Computed values

formula, symmetry, system, functional, remark, result, experiment
tetragonal WTaC2, "P4/mmm, tetragonal", at the lattice parameters of NbTaC2, WC, -, density of states N(E) averaged over approximately E_F ± 0.2 eV 0.429 states/eV per atom; average Fermi velocity 7.857 10⁵ m/s, -
orthorhombic NaLaPb2O6, "Amm2, orthorhombic", -, DFT (PBE), doubtful, density of states N(E) averaged over approximately E_F ± 0.2 eV 0.070 states/eV per atom, -
trigonal SnGeSe4, "P-3m1, trigonal", under uniaxial strain of -1.2% in the [0001] direction, DFT-LDA, -, density of states N(E) averaged over approximately E_F ± 0.2 eV 0.197 states/eV per atom; E(ε) − E(0) 0.212 meV per atom; longitudinal stress in uniaxial tension (+) or compression (−) -0.251 GPa, -
tetragonal CeAlGe, "I4_1md, tetragonal", under uniaxial strain of +1.5% in the [100] direction, DFT (PBEsol), -, density of states N(E) averaged over approximately E_F ± 0.2 eV 2.189 states/eV per atom; DOS spin polarization near E_F 77.69 %; max. atomic spin moment m_s 0.702 μB; E(ε) − E(0) 1.176 meV per atom; longitudinal stress in uniaxial tension (+) or compression (−) 1.183 GPa, -
rock-salt boron monophosphide, -, -, DFT (PBEsol), -, density of states N(E) averaged over approximately E_F ± 0.2 eV 0.375 states/eV per atom; average Fermi velocity 11.00 10⁵ m/s; energy difference ΔE with respect to the zincblende phase 987.2 meV per atom, -
orthorhombic NbMo, "Cmmm, orthorhombic", -3% isotropic strain within the (001) plane, DFT (PBE), -, density of states N(E) averaged over approximately E_F ± 0.2 eV 0.617 states/eV per atom; average Fermi velocity 7.550 10⁵ m/s; E(ε) − E(0) 30.39 meV per atom; avg. in-plane stress (+ = tension) -9.963 GPa, -
tetragonal W5Co3Pt2, "P4/mmm, tetragonal", -, DFT (PBE), -, density of states N(E) averaged over approximately E_F ± 0.2 eV 0.664 states/eV per atom, -
hexagonal Mn2SbPb, "P-6m2, hexagonal", +1% isotropic strain within the (0001) plane, DFT (PBE), -, density of states N(E) averaged over approximately E_F ± 0.2 eV 0.540 states/eV per atom; average Fermi velocity 4.913 10⁵ m/s; DOS spin polarization near E_F -7.43 %; max. atomic spin moment m_s 3.350 μB; E(ε) − E(0) 1.164 meV per atom; avg. in-plane stress (+ = tension) 1.019 GPa, -
IrPt3GeSi3, Pm, -, r2SCAN meta-GGA, -, density of states N(E) averaged over approximately E_F ± 0.2 eV 0.240 states/eV per atom, -
orthorhombic VSi, "Cmmm, orthorhombic", -, LAK, -, density of states N(E) averaged over approximately E_F ± 0.2 eV 0.611 states/eV per atom; average Fermi velocity 4.963 10⁵ m/s, -
monoclinic RuNi3Ge3Si, "Pm, monoclinic", -2.4% isotropic strain within the (001) plane, r2SCAN+rVV10, -, density of states N(E) averaged over approximately E_F ± 0.2 eV 0.222 states/eV per atom, -
Mn4S2TeSe, P-6m2, -, DFT (PBEsol), not the ground state; doubtful, density of states N(E) averaged over approximately E_F ± 0.2 eV 0.779 states/eV per atom; DOS spin polarization near E_F -1.86 %, -
Sr2RuSnO6, P4/mmm, -, SCAN, -, density of states N(E) averaged over approximately E_F ± 0.2 eV 0.390 states/eV per atom, -
rhombohedral WMo, "R-3m, rhombohedral", 6 GPa, DFT (PBEsol), -, density of states N(E) averaged over approximately E_F ± 0.2 eV 0.749 states/eV per atom; average Fermi velocity 6.925 10⁵ m/s, -
orthorhombic Hf2TiMoSi4, "Pmmm, orthorhombic", 12 GPa, DFT (PBE), -, density of states N(E) averaged over approximately E_F ± 0.2 eV 0.613 states/eV per atom, -
trigonal MoReS2Se2, "P3m1, trigonal", 3 GPa, PBE+D3(BJ), -, density of states N(E) averaged over approximately E_F ± 0.2 eV 0.428 states/eV per atom, -
full-Heusler Co2MnSi, -, +6.75% shear deformation between [110] and [001], AM05, -, density of states N(E) averaged over approximately E_F ± 0.2 eV 0.326 states/eV per atom; average Fermi velocity 4.818 10⁵ m/s; DOS spin polarization near E_F 83.77 %; max. atomic spin moment m_s 2.959 μB; E(ε) − E(0) 25.82 meV per atom; τ 11.42 GPa, "unstrained Co2MnSi (L21, Fm-3m): ordered moment 3.6 μB (for Mn)"
tetragonal Co2ZrSi2, "I4/mmm, tetragonal", under uniaxial strain of +1.5% in the [001] direction, r2SCAN meta-GGA, -, density of states N(E) averaged over approximately E_F ± 0.2 eV 0.419 states/eV per atom, -
trigonal Sn2CGe, "P3m1, trigonal", under uniaxial strain of +1% in the [0001] direction, DFT (PBEsol), -, density of states N(E) averaged over approximately E_F ± 0.2 eV 0.255 states/eV per atom; average Fermi velocity 4.007 10⁵ m/s, -
HfTiSe2Te2, -, "two-dimensional crystal, +2.4% in-plane uniaxial strain perpendicular to the shortest lattice vector", SCAN, -, density of states N(E) averaged over approximately E_F ± 0.2 eV 0.182 states/eV per atom, -
tetragonal chromium orthoniobate, "I-4m2, tetragonal", -, DFT (PBEsol), -, density of states N(E) averaged over approximately E_F ± 0.2 eV 0.144 states/eV per atom; DOS spin polarization near E_F 70.22 %, -
K2NiF4-type Ba2RuO4, I4/mmm, +2% uniaxial strain along [100], DFT (PBE), -, density of states N(E) averaged over approximately E_F ± 0.2 eV 0.559 states/eV per atom; E(ε) − E(0) 1.516 meV per atom; longitudinal stress in uniaxial tension (+) or compression (−) 1.826 GPa, -
Ti2PdNiSi4, Pm, at 1.5 GPa, DFT (PBEsol), -, density of states N(E) averaged over approximately E_F ± 0.2 eV 0.447 states/eV per atom, -
B1 cerium monosulfide, -, -, DFT (PBEsol), doubtful, density of states N(E) averaged over approximately E_F ± 0.2 eV 2.126 states/eV per atom, -
NaLiPd6, C2/m, +1% biaxial strain in the (001) plane, DFT (PBEsol), -, density of states N(E) averaged over approximately E_F ± 0.2 eV 1.136 states/eV per atom; E(ε) − E(0) 1.180 meV per atom; avg. in-plane stress (+ = tension) 1.425 GPa, -
hexagonal LaInGa, "P-6m2, hexagonal", -, DFT (PBEsol), -, density of states N(E) averaged over approximately E_F ± 0.2 eV 0.553 states/eV per atom; average Fermi velocity 4.984 10⁵ m/s, -
hexagonal niobium diboride, -, -, DFT (PBEsol), -, density of states N(E) averaged over approximately E_F ± 0.2 eV 0.338 states/eV per atom; average Fermi velocity 8.260 10⁵ m/s; shear modulus (VRH average) 223.8 GPa; E_VRH 538.8 GPa; C11 629.3 GPa; C12 117.2 GPa, Young's modulus 637 GPa (298 K)
molybdenum(IV) telluride, -, two-dimensional crystal, DFT (PBE), -, density of states N(E) averaged over approximately E_F ± 0.2 eV 0.224 states/eV per atom, -
Ti3MoIrCu5, Amm2, at 8 GPa, vdW-DF-C09, -, density of states N(E) averaged over approximately E_F ± 0.2 eV 0.700 states/eV per atom, -
Nb, Im-3m, -, rev-vdW-DF2, -, density of states N(E) averaged over approximately E_F ± 0.2 eV 1.543 states/eV per atom; average Fermi velocity 5.523 10⁵ m/s; intraband plasma frequency ω_p (isotropic average) 9.165 eV; ρ × λ (directional average) 3.926 10⁻¹⁶ Ω m², "plasma energy 7.91 eV (from infrared Drude fit, optical), product of resistivity and mean free path 3.7 10⁻¹⁶ Ω m² (the empirical constant of Goodman and Kuhn)"
cubic CoTi, "Pm-3m, cubic", at the lattice parameters of CoFe, r2SCAN+rVV10, doubtful, density of states N(E) averaged over approximately E_F ± 0.2 eV 0.621 states/eV per atom; DOS spin polarization near E_F 67.53 %; max. atomic spin moment m_s 1.066 μB, -
L21 MnCu2In, -, -, r2SCAN meta-GGA, -, density of states N(E) averaged over approximately E_F ± 0.2 eV 0.325 states/eV per atom; average Fermi velocity 8.434 10⁵ m/s; DOS spin polarization near E_F -19.70 %; max. atomic spin moment m_s 3.878 μB, -